Within r2SCAN meta-GGA, Sr3TaVO8 (R3m, no. 160) (fixed Sr3VAsO8 cell) is found to have a lowest zone-center optical phonon frequency (negative if imaginary) of -143.1 cm^-1, a mean electronic dielectric constant ε∞ of 3.582, a direction-averaged n(0) of 1.893 and a linear birefringence (e-ray index minus o-ray index) of 0.024.
Within r2SCAN meta-GGA, TaNb4 (I4/mmm) is found to have a mass density of 10.19 g cm⁻³, a mean nearest-neighbour distance of 2.856 Å, an a-axis length of 3.303 Å, a cell parameter along the c axis of 16.52 Å and a mean first-shell distance at the Nb site of 2.981 Å.
Within r²SCAN+D3(BJ), In5N4 (R-3m, no. 166) is found to have a lowest zone-center optical phonon frequency (negative if imaginary) of 49.37 cm^-1.
Within HSE06 hybrid DFT, α-BaZrP2O8 (C2/m) is found to have a calculated energy gap of 6.13 eV.
Within GGA-PBEsol, Ba2AuAs (R-3m, no. 166) is found to have an isotropic aggregate VS of 1.472 km s⁻¹ and a θD from elastic constants of 148.0 K.
Within r2SCAN meta-GGA, Na2BiSbSe4 (P2/m) is found to have an electron effective mass of 0.19 m_e.
ScVO2Cl2 (Pmm2, no. 25) was studied in HSE12, where its largest atomic spin magnetic moment equals 1.679 μB.
In6PSb5 (C222, no. 21) was studied in r2SCAN meta-GGA, where its longest P bond length in the first coordination shell equals 2.613 Å.
Within HSE06 hybrid DFT, SnGeSe4 (C2, no. 5) is found to have a calculated energy gap of 2.17 eV.
Within HSE06 hybrid DFT, Ga4BSb5 (R3m, no. 160) is found to have a calculated energy gap of 0.00 eV.
SnH (P-3m1) was studied in r²SCAN+rVV10, where its mean atomic volume equals 23.0 Å3/atom.
Within HISS, YNi4Ga (Cmmm) is found to have a lowest zone-center optical phonon frequency (negative if imaginary) of 101.1 cm^-1.
Within r2SCAN meta-GGA, Ta2Co (I4/mcm, no. 140) (+2% biaxial strain parallel to (110)) is found to have a strain perpendicular to the (110) plane of -2.288 %.
Within r2SCAN meta-GGA, PbHgTe2 (Pmn21) (at 1 GPa) is found to have a mean atomic volume of 32.9 Å3/atom.
BaPdAlSi2 (I-4m2, no. 119) was studied in r2SCAN meta-GGA, where its ρ × λ parallel to the c axis equals 28.78 10⁻¹⁶ Ω m².
Cd3Ga2 (P-3m1, no. 164) was studied in GGA-PBEsol, where its electronic density of states near the Fermi level (within about 0.2 eV) equals 0.327 states/eV per atom, its elastic stiffness coefficient c11 equals 59.50 GPa, its elastic stiffness coefficient c12 equals 51.81 GPa, its elastic stiffness coefficient c13 equals 37.22 GPa, its elastic stiffness coefficient c33 equals 75.96 GPa and its elastic stiffness coefficient c44 equals 1.42 GPa.
Within HISS, Ga2AlIn2Sb5 (R3m, no. 160) is found to have a calculated direct gap Eg,dir of 0.845 eV.
Na3LiH4Se4 (P1) was studied in HSE06 hybrid DFT, where its calculated energy gap equals 3.77 eV.
Within r2SCAN meta-GGA, Lu5In (P4/mmm) is found to have a lowest zone-center optical phonon frequency (negative if imaginary) of 47.41 cm^-1.
Fr2NbOF5 (I4mm, no. 107) (uniaxially strained by -4.5% along [100]) was studied in r2SCAN meta-GGA, where its low-frequency dielectric constant equals 6.3.
Ca2AgIn (P4/mmm) was studied in GGA-PBEsol, where its elastic stiffness coefficient c33 equals 59.39 GPa, its elastic stiffness coefficient c44 equals 33.17 GPa, its intraband plasma frequency ωp (isotropic average) equals 5.743 eV, its intraband plasma energy for polarisation parallel to the basal plane equals 5.835 eV, its c-axis Drude plasma frequency equals 5.556 eV and its product of resistivity and electron mean free path, averaged over directions equals 11.27 10⁻¹⁶ Ω m².
Within HSE06 hybrid DFT, MgZn2O3 (P3m1, no. 156) (under biaxial strain of +3% in the (0001) plane, other dimensions fixed) is found to have a calculated energy gap of 2.68 eV. Experiment gives MgZn2O3 (alloy, P63mc) a band gap of 3.99 eV (film, optical transmission).
Sn2TaSe4Te2 (P3m1, no. 156) was studied in rVV10, where its K0 equals 34 GPa.
Within r²SCAN+D3(BJ)-ATM, MgZn3Se4 (Pm) is found to have a hole effective mass mh* harmonically averaged over directions of 0.403 m_e.
Within HSE06 hybrid DFT, Co2NiAl3 (C2/m, no. 12) (-4.5% biaxial strain parallel to (001)) is found to have a lowest zone-center optical phonon frequency (negative if imaginary) of 196.8 cm^-1.
rock-salt CdO (-0.8% biaxial strain parallel to (001)) was studied in PET-OMAD-S (machine-learned potential), where its lowest zone-center optical phonon frequency (negative if imaginary) equals 240.1 cm^-1.
Within r2SCAN meta-GGA, MoRu4Co (R3, no. 146) (+0.8% biaxial strain parallel to (0001)) is found to have an electronic density of states near the Fermi level (within about 0.2 eV) of 1.168 states/eV per atom, a strain energy of 3.020 meV atom⁻¹ and an average in-plane stress (σxx + σyy)/2 (tensile > 0) of 4.478 GPa.
Within HSE06 hybrid DFT, AuSiAs (R3m) is found to have a calculated direct gap Eg,dir of 1.997 eV.
Within HSE06 hybrid DFT, GaAl6P7 (R3m, no. 160) (fixed GaAl6As7 cell) is found to have a calculated direct gap Eg,dir of 2.532 eV.
Cs2Ag2HfS4 (C222) was studied in GGA-PBEsol, where its isotropic aggregate VS equals 1.714 km s⁻¹ and its θD from elastic constants equals 187.1 K.
In3P2As (Imm2, no. 44) was studied in MS0, where its formation energy per atom equals -0.25 eV/atom.
Within WC, PtNi2 (Cmcm, no. 63) is found to have a mean atomic volume of 12.1 Å3/atom.